DFT results

Q: What does DFT-r2SCAN give for L12 LuAl3 (Pm-3m) (+2% biaxial strain in the (001) plane)?
A: The volume per atom is 19 Å³ per atom.

Q: What does SevenNet-0 (machine-learned potential) give for MgGeO2 (Pnma) (remark: doubtful: it includes the strain energy of another functional's geometry)?
A: The formation energy per atom is -1.9 eV/atom.

Q: What does r²SCAN+D4 give for MgGaAlSe4 (magnesium gallium aluminum selenide) (I-4)?
A: The electron effective mass is 0.24 m_e.

Q: What does HSE06+D3(BJ) give for Hg2AsI (R3m)?
A: The calculated bandgap is 0.0 eV.

Task: estimate the DFT-r2SCAN result for Si9Ge3N16 (P1) (remark: without LO-TO splitting).
Answer: ω_max(Γ) 1033 cm-1

Task: estimate the DFT-PBEsol result for InAl3Sb4 (indium aluminum antimonide) (Pmm2) (on the lattice of GaAl3Sb4).
Answer: mean distance to the closest neighbouring atom 2.684 Å and average nearest-neighbor distance at the 5-coordinate In site 2.849 Å

Q: What does SevenNet-l3i5 (machine-learned potential) give for HfVSe4 (hafnium vanadium selenide) (Pc) (-0.75% biaxial strain in the (001) plane)?
A: The volume per atom is 22 Å³ per atom.

Task: estimate the DFT-PBE result for NbZrO4 (niobium zirconium oxide) (P-4m2).
Answer: volume per atom 11 Å³ per atom

Q: What does AM05 give for Sn2GeTe3 (P-3m1) (remark: doubtful: the gap is so narrow that the bands may be crossed or inverted)?
A: The calculated minimum direct energy gap is 0.119 eV.

Task: estimate the DFT-PBE result for RbBiO2 (rubidium bismuth oxide) (R-3m).
Answer: hole effective mass mh* harmonically averaged over directions 1.922 m_e

Task: estimate the MACE-MPA-0 (machine-learned potential) result for KNa2PS4 (I-42m) (remark: without LO-TO splitting).
Answer: ω_max(Γ) 498 cm-1

Task: estimate the rev-vdW-DF2 result for ZnMn2Te4 (zinc manganese telluride) (Fd-3m) (+1.6% biaxial strain in the (110) plane).
Answer: net magnetic moment μ 1.1 μB/atom

Task: estimate the Vashishta (force field) result for 2H-SiC (+1.5% biaxial strain in the (0001) plane) (remark: without LO-TO splitting).
Answer: ω_max(Γ) 993 cm-1
As measured, unstrained SiC (3C (zinc blende), F-43m) has a highest zone-centre phonon of 797.5 cm⁻¹ (292 K, FTIR reflectance).

Task: estimate the DFT-HSE06 result for SiGe (P-3m1) (+2.4% biaxial strain in the (0001) plane, other dimensions held).
Answer: calculated bandgap 0.6 eV
As measured, Si0.5Ge0.5 (alloy, amorphous) has an optical gap of 1.45 eV (film, hydrogenated a-Si,Ge:H, about 50 at.% Ge, glow discharge, Tauc plot).

Q: What does SevenNet-0 (machine-learned potential) give for MgSnZn2O4 (magnesium tin zinc oxide) (C2/m)?
A: The formation energy per atom is -1.5 eV/atom.

Q: What does DFT-PBE give for LiAgTaNbO6 (R3) (+1% uniaxial strain along [1-100]) (remark: doubtful)?
A: The electron effective mass is 1.21 m_e.

Q: What does DFT-PBEsol give for SnGeSi2O8 (Immm) (at 6 GPa)?
A: The electron effective mass is 0.32 m_e.

Q: What does DFT-PBEsol give for Ta2NbN3 (tantalum niobium nitride) (P-6) (-1% biaxial strain in the (10-10) plane)?
A: The energy relative to the unstrained structure is 4.650 meV per atom and the mean in-plane stress (negative in compression) is -6.508 GPa.

Task: estimate the DFT-PBE result for a two-dimensional (2D) nanosheet of TiSnS4 (titanium tin sulfide).
Answer: formation energy per atom -0.8 eV/atom

Q: What does DFT-r2SCAN give for SrTlCr2F11 (strontium thallium chromium fluoride) (I4/m)?
A: The maximum atom-resolved spin moment is 2.880 Bohr magnetons.

Task: estimate the MS2 result for Ge3Si (P-4m2).
Answer: volume per atom 22 Å³ per atom

Q: What does DFT-PBEsol give for ZrN (zirconium nitride) (P63/mmc) (+1.5% biaxial strain in the (0001) plane)?
A: The cell parameter a is 3.213 Å, the lattice parameter c is 5.406 Å, the crystallographic density Dx is 7.234 g/cm^3, the mean distance to the closest neighbouring atom is 2.295 Å, the shortest Zr–X distance (X in the first shell) is 2.295 Å and the longest Zr bond length in the first coordination shell is 2.295 Å.
In the lab, unstrained ZrN (Fm-3m) shows a density of 7.35 g/cm³ (theoretical full density).

Task: estimate the SevenNet-0 (machine-learned potential) result for ZnV2O6 (C2/m) (+2.4% biaxial strain in the (100) plane).
Answer: energy relative to the unstrained structure 8.589 meV per atom and mean in-plane stress (negative in compression) 4.194 GPa

Task: estimate the DFT-PBE result for Cd2ZnTe3 (cadmium zinc telluride) (P-3m1).
Answer: formation energy per atom -0.2 eV/atom

Q: What does DFT-PBEsol give for BiRuFe2O6 (bismuth ruthenium iron oxide) (R3) (remark: doubtful)?
A: The cell parameter a is 5.284 Å, the lattice parameter c is 14.01 Å, the crystallographic density Dx is 7.613 g/cm^3 and the mean distance to the closest neighbouring atom is 1.978 Å.

Q: What does DFT (LDA) give for TaCrC2 (tantalum chromium carbide) (R-3m)?
A: The DOS near EF (about ±0.2 eV) is 0.727 states/eV per atom, the Fermi velocity averaged over the Fermi surface is 2.239 10⁵ m/s, the spin polarization around the Fermi energy is 43.04 % and the maximum atom-resolved spin moment is 0.721 Bohr magnetons.

Task: estimate the PET-OMAD-S+D3(BJ) (machine-learned potential) result for SnS2 (I-42d).
Answer: volume per atom 24 Å³ per atom

Task: estimate the DFT-PBE result for La3NbO7 (lanthanum niobium oxide) (Cmcm) (+1% biaxial strain in the (001) plane).
Answer: volume per atom 15 Å³ per atom
In experiments on unstrained La3NbO7 (Cmcm), the volume is 15.01 Å³/atom (diffraction).

Q: What does DFT-PBEsol give for SrCaRu2O6 (Amm2)?
A: The formation energy per atom is -1.9 eV/atom.

Q: What does EAM (force field) give for TaMoCo6 (P4/mmm) (+4.5% biaxial strain in the (001) plane)?
A: The volume per atom is 12 Å³ per atom.

Q: What does DFT (LDA) give for Mg3Sb2 (P-3m1) (-0.75% biaxial strain in the (0001) plane)?
A: The calculated bandgap is 0.1 eV.
As measured, unstrained Mg3Sb2 (α, P-3m1) has a band gap of 0.82 eV (298 K).

Q: What does HSE06@PBE give for AgAlTe2 (silver aluminum telluride) (I-42d) (+2.25% biaxial strain in the (001) plane, other dimensions held)?
A: The calculated bandgap is 1.7 eV.
Experimentally, unstrained AgAlTe2 (chalcopyrite, I-42d) has a band gap of 2.35 eV.